Computed values

trigonal InGa$_{2}$N$_{3}$ in P3m1, trigonal, Mg replacing In, 1 in 4
functional: MACE-MPA-0 (machine-learned potential)
substitution energy: -1.3 eV

wolframite indium niobate
functional: r2SCAN
lattice constant a: 4.862 Å
lattice constant b: 5.803 Å
lattice constant c: 5.158 Å
density: 6.201 g/cm³
mean distance to the nearest neighbour: 1.955 Å
β of the conventional cell: 91.03 °
lab value: a = 4.836, b = 5.771, c = 5.144 Å (powder X-ray diffraction, on the paper's own axes)

cubic AgNi$_{7}$ in Fm$\bar{3}$m, cubic, Co replacing Ni (next to 2 Ag and 10 Ni), 3.57% Co
functional: PBEsol
remark: doubtful
net spin moment of the cell: 16.23 μB

monoclinic CuAuCs$_{2}$O$_{2}$ in C2/m, monoclinic
functional: PBEsol
calculated band gap: 1.2 eV

cinnabar-type mercuric selenide in P3$_{1}$21, trigonal, (10$\bar{1}$0)-oriented surface, 13.5 Å film
functional: r2SCAN+rVV10
electron affinity: 4.7 eV

NaLiCl2 in P4/mmm
functional: GW (G0W0@PBE)
calculated band gap: 8.1 eV

monoclinic Al$_{7}$Cu in C2/m, monoclinic
functional: r2SCAN
density of states within about 0.4 eV of the Fermi level: 0.345 states/eV per atom

monoclinic Sc$_{2}$Sn$_{2}$Te$_{5}$ in Cm, monoclinic
functional: PBE
mean electron mass: 0.79 m_e

trigonal Pt$_{4}$Te$_{7}$S in P3m1, trigonal
functional: rVV10
volume: 26 Å³/atom

tetragonal Si$_{5}$C$_{2}$Ge$_{3}$ in I$\bar{4}$m2, tetragonal, (100)-oriented surface, 7.2 Å film
functional: PBEsol
work function: 4.8 eV

rhombohedral InBiSe$_{3}$ in R3m, rhombohedral, 2D slab, 1 layer
functional: MACE-MPA-0+D3(BJ) (machine-learned potential)
energy of formation: -0.4 eV/atom

high-temperature clinoenstatite (magnesium metasilicate), (001)-oriented surface, 7.4 Å film
functional: r2SCAN
electron affinity: 2.3 eV